First-principles data

HSE run on NbScSrBaO₆ (space group Cm), ε_biax = -0.5% in the (001) plane finished: theoretical minimum direct band gap = 4.420 eV
GGA-PBEsol run on Mg₄Si₃GeN₈ (space group P1), [010] axis strained by +2.4%, remaining dimensions unchanged finished: theoretical minimum direct band gap = 3.766 eV
r²SCAN run on GaNaH₂ (space group Cmcm) finished: theoretical minimum direct band gap = 1.532 eV
PBE0 run on CsNCO (space group R3m) finished: theoretical minimum direct band gap = 6.522 eV
GW (G0W0@PBEsol) run on ScRbSe₂ (space group R3̄m) finished: theoretical minimum direct band gap = 3.429 eV
HSE run on stannite-type SnHgCu₂S₄ finished: theoretical minimum direct band gap = 0.730 eV [observed: band gap = 0.83 eV (powder, UV/Vis/NIR diffuse reflectance)]
DD-RSH-CAM run on Al₂GaInP₄ (space group Amm2) finished: theoretical minimum direct band gap = 2.287 eV
HSE run on chalcopyrite AgGaSe2 (space group I-42d) finished: theoretical minimum direct band gap = 1.421 eV [observed: band gap = 1.7 eV (optical absorption edge)]
SG4 run on PbLi₂Se₃ (space group Imm2) finished: theoretical minimum direct band gap = 0.613 eV
HSE run on 3R-GaAgO₂ finished: theoretical minimum direct band gap = 3.419 eV [observed: GaAgO2 (β, Pna21): band gap = 2.1 eV]
PBE0 run on alpha-MgH2 (space group P42/mnm) finished: theoretical minimum direct band gap = 6.561 eV
GGA-PBEsol run on NiAs₂ (space group C2/c) finished: theoretical minimum direct band gap = 0.396 eV [observed: NiAs2 (β, rammelsbergite, marcasite type, Pnnm): band gap = 0.05 eV (ceramic, approximate thermal gap from 400-500 K data, sintered sample, resistivity versus temperature)]
evGW@r²SCAN run on Al₂Ga₂InN₅ (space group Cm) finished: theoretical minimum direct band gap = 3.172 eV
r²SCAN run on Ag₂Na₄PSb (space group Amm2) finished: theoretical minimum direct band gap = 0.971 eV
GGA-PBEsol run on InCuSiS₄ (space group I4̄), ε_biax = +1% in the (001) plane finished: theoretical minimum direct band gap = 1.505 eV
HSE run on KPS₂ (space group P3̄m1) finished: theoretical minimum direct band gap = 1.978 eV, median of the optical transition energies = 4.177 eV
HSEsol+SOC run on InGaBi2S2 (space group Cm), +1.12% shear strain between [001] and [010] finished: theoretical minimum direct band gap = 0.429 eV
B3PW91 run on SnZrO₄ (space group I4̄m2), ε_biax = +1.6% in the (001) plane finished: theoretical minimum direct band gap = 5.383 eV
HSEsol run on Cu2GeS3 (space group Imm2) (remark: doubtful) finished: theoretical minimum direct band gap = 0.773 eV [observed: Cu2GeS3 (Cc): band gap = 1.65 eV (powder, 295 K, quantum-efficiency edge)]
GLLB-SC run on MgPb₂SSe₂ (space group Imm2), [100] axis strained by +1.5%, remaining dimensions unchanged finished: theoretical minimum direct band gap = 1.944 eV
HSE run on AlGa₃P₄ (space group Pmm2), lattice fixed to that of Ga₃AlAs₄ finished: theoretical minimum direct band gap = 2.065 eV
HISS run on Li₄K₂PSb (space group Pmm2) finished: theoretical minimum direct band gap = 1.588 eV, hole effective mass (harmonic mean over directions) = 0.417 m_e, Voigt–Reuss–Hill shear modulus = 12.88 GPa, E_VRH = 32.01 GPa, νH = 0.242, longitudinal wave speed cL in a polycrystal = 4.165 km/s
r²SCAN run on Br (space group R-3m) finished: theoretical minimum direct band gap = 1.214 eV
HSE run on Ga₃P₂As (space group Pmm2) finished: theoretical minimum direct band gap = 2.168 eV